DFT results

PdNi6Co3Sn2 (space group P-3m1) (on the lattice of PdNi6Au3Sn2) was studied in rMS-RPBEl, where its net spin moment equals 0.62 μ_B/atom. Within optB88-vdW, Sn$_6$H$_{14}$O$_5$ (space group C2) (at p = 3 GPa) is found to have a conduction-band effective mass of 0.58 m0. Within DD-RSH-CAM, coesite (SiO$_2$) (space group C2/c) (ε_[001] = -1.6%, uniaxial) (remark: doubtful: a label or description may not fit the structure that was computed) is found to have a calculated minimum vertical band gap of 10.63 eV. In the lab, unstrained SiO2 (P42/mnm) shows an optical gap of 8.75 eV (single crystal, 290 K, optical absorption threshold). Within GGA-PBEsol, Rh$_7$Al (space group Fm$\bar{3}$m) (-1.5% isotropic strain within the (001) plane) is found to have a density of states N(E) averaged over approximately E$_F$ ± 0.2 eV of 0.948 states/eV per atom, a strain energy of 8.674 meV/atom and a mean biaxial stress (tension positive) of -6.821 GPa.